Calculated properties

## Ti3NbC4 [Cmmm]
r2SCAN results
shear modulus G: 208 GPa
elastic modulus: 499 GPa
measured: Ti0.75Nb0.25C (alloy, Fm-3m): Young's modulus 497 GPa (nanoindentation)

## Cs2KLi2I5 [Pnma]
HSE06 results
computed direct gap Eg^dir: 4.66 eV
computed E_gap with SO coupling: 4.43 eV

## (331)-oriented TaOsAs surface [F-43m]
r2SCAN results
surface energy per unit area: 2.2 J/m2

## Li3CaMnN3 [R-3]
r2SCAN results
B0: 93 GPa

## SrMgVF6 [C2/c]
r²SCAN+U results
V/N: 13 Å^3/atom

## Li3WO4(OH) [P-1]
HSE06 results
computed direct gap Eg^dir: 5.39 eV
computed E_gap with SO coupling: 5.27 eV

## NiTi5P2S4 [Pmma]
r2SCAN results
V/N: 16 Å^3/atom

## BiNiO3 [R3]
HSE06 results
computed band-gap energy: 1.5 eV
measured: BiNiO3 (triclinic distorted perovskite, P-1): band gap 1.1 eV (powder, soft X-ray emission and absorption)

## SrSn2O5 [Cmmm]
r2SCAN results
V/N: 13 Å^3/atom

## WMoS8 [P-1]
r²SCAN+D4 results
E_form: -0.6 eV/atom

## Zr2IrSn [P21/c], spin polarization neglected
r2SCAN results
V/N: 21 Å^3/atom

## NiNbF8 [Cmmm]
r²SCAN+U+rVV10 results
crystallographic density Dx: 4.29 g cm⁻³
E_hull (compound itself excluded from the hull): 89 meV per atom

## InSi [F-43m]
r2SCAN results
crystallographic density Dx: 4.30 g cm⁻³
E_hull (compound itself excluded from the hull): 456 meV per atom
cohesion energy: 3.08 eV/atom
electronic density of states at the Fermi level N(EF): 0.66 per eV per atom

## (10-11)-oriented delta1-MoN surface
r2SCAN results
surface energy per unit area: 1.8 J/m2

## CdV2O6 [Pbcn]
r2SCAN results
B0: 134 GPa

## w-InN
r2SCAN results
B0: 140 GPa
measured: bulk modulus 125.5 GPa (wurtzite, X-ray diffraction)

## NiPd5In2 [P4/nmm]
r2SCAN results
crystallographic density Dx: 11.03 g cm⁻³
E_hull (compound itself excluded from the hull): 59 meV per atom
cohesion energy: 4.15 eV/atom
electronic density of states at the Fermi level N(EF): 0.37 per eV per atom

## ZrNbWN5 [Cmc21]
r2SCAN results
computed band-gap energy: 1.8 eV

## CuMoO4 [Cmcm]
r²SCAN+U results
B0: 75 GPa
measured: CuMoO4 (α, P-1): bulk modulus 67 GPa (second-order Birch-Murnaghan fit, B' fixed at 4, high-pressure powder XRD)

## Sc3Si4Bi3 [Pmmn]
r²SCAN+rVV10 results
V/N: 21 Å^3/atom

## Sc5MgSi [C2/c]
r2SCAN results
E_form: -0.2 eV/atom

## CoTe [P63/mmc]
r²SCAN+rVV10 results
magnetization M: 0.0 μB/atom

## Au2RuO6 [Ccce]
r2SCAN results
computed direct gap Eg^dir: 0.27 eV

## Nb2MnBe2Al [Cmcm]
PBEsol results
crystallographic density Dx: 6.18 g cm⁻³
electronic density of states at the Fermi level N(EF): 0.66 per eV per atom